First-principles data

alumotantite (AlTaO4), neutral missing aluminum atom, 48-atom host supercell, chemical potentials taken from the elemental phases
functional: revPBE
remark: doubtful: it includes the strain energy of another functional's geometry
formation energy: 11.43 eV

alpha-quartz GeO2 (space group P3221, no. 154)
functional: PBEsol
volume: 13.6 Å³ per atom
experiment: volume 13.53 Å³/atom (diffraction)

CaMgGe2Si2 (space group R3m, no. 160)
functional: PET-OMat-S (machine-learned potential)
elastic constant C44: 27.09 GPa

Co2HfSi2 (space group I4/mmm, no. 139), (100) surface plane, film 7.4 angstroms in thickness
functional: PW91
density of states within about 0.2 eV of the Fermi level: 0.969 states/eV per atom